We ran DFT-PBEsol on tetragonal AgCuSn (#139) (uniaxially strained by +2.4% along [110]) and found that its theoretical E_g is 0.00 eV.
When R8 germanium is calculated with DFT (LDA), the average volume per atom is 20.5 Å3/atom. In experiments on Ge (Fd-3m), the volume is 22.63 Å³/atom (298 K, diffraction).
We ran PW91 on CrSi2-type tantalum digermanide (biaxially strained by +2.25% in the (0001) plane) and found that its average volume per atom is 17.2 Å3/atom. In the lab, unstrained TaGe2 (P6222) shows a volume of 15.79 Å³/atom (diffraction).
We ran DFT-PBE on Ruddlesden–Popper bilayer strontium ruthenate (#139) and found that its unit-cell edge length a is 3.970 Å, its length of lattice vector c is 20.44 Å, its calculated density is 5.948 g/cc and its average nearest-neighbor distance is 2.136 Å. In experiments on Sr3Ru2O7 (I4/mmm), a = 3.89, c = 20.552 Å (diffraction).
When trigonal Co₄NiRh (#156) (at 6 GPa) is calculated with PET-OMat-S (machine-learned potential), the average volume per atom is 11.2 Å3/atom.
When WC-type vanadium nitride is calculated with DFT-PBE, the formation energy from the elements is -1.20 eV per atom. In experiments on VN (Fm-3m), the formation enthalpy is -217.2 kJ/mol (298 K).
When tetragonal InNaO (#123) is calculated with rev-vdW-DF2, the D(E) averaged from about 0.2 eV below to about 0.2 eV above E_F is 0.229 states/eV per atom and the mean Fermi velocity ⟨v_F⟩ is 5.569 10⁵ m/s.
We ran DFT-PBE on tetragonal BiO₆ScSr₂ (#123) (fixed Sr₂ScNbO₆ cell) and found that its average nearest-neighbor distance is 2.168 Å and its mean distance d_avg of the 6 nearest atoms from the Bi site is 2.035 Å.
We ran SevenNet-0 (machine-learned potential) on Zr4TaC5 (I4/mmm) (+0.8% uniaxial strain along [100]) and found that its average volume per atom is 12.7 Å3/atom.
When rhombohedral CHf₂N₄Ti₃ (#166) is calculated with SevenNet-l3i5 (machine-learned potential), the formation energy from the elements is -1.60 eV per atom.
When gallium nitride is calculated with GW (G0W0 from PBE), the theoretical E_g (direct) is 2.803 eV. In experiments on GaN (P63mc), the band gap is 3.44 eV (2H, direct).
When cubic calcium chloride (#225) (fixed SrCl₂ cell) is calculated with DFT-PBE, the average nearest-neighbor distance is 3.051 Å and the mean distance d_avg of the 8 nearest atoms from the Ca site is 3.051 Å.
When hexagonal GeSi (#194) is calculated with PET-OMat-S (machine-learned potential), the polycrystalline shear modulus in the Voigt-Reuss-Hill approximation is 14.36 GPa, the VRH-averaged elastic modulus E is 39.83 GPa, the ΔE relative to P3m1 is 365.7 meV per atom, the Poisson's ratio (Voigt–Reuss–Hill average) is 0.387, the isotropic aggregate V_P is 4.144 km/s and the transverse sound velocity v_t of the polycrystalline aggregate is 1.778 km/s.
When hexagonal N₂TaV (#187) is calculated with DFT-PBE, the second-order elastic constant C44 is 226.6 GPa, the Poisson's ratio (Voigt–Reuss–Hill average) is 0.208, the isotropic aggregate V_P is 7.681 km/s, the transverse sound velocity v_t of the polycrystalline aggregate is 4.663 km/s and the Debye temperature (elastic) is 714.0 K.
We ran DFT-PBEsol on rhombohedral Ga₂InO₆Sc (#146) (biaxially strained by +2.25% in the (0001) plane) and found that its electron effective mass is 0.27 mₑ.
When tetragonal Co₂FeNi₄Pt (#115) is calculated with MACE-MPA-0 (machine-learned potential), the lowest ω_opt(Γ) (< 0 if imaginary) is 118.4 cm-1.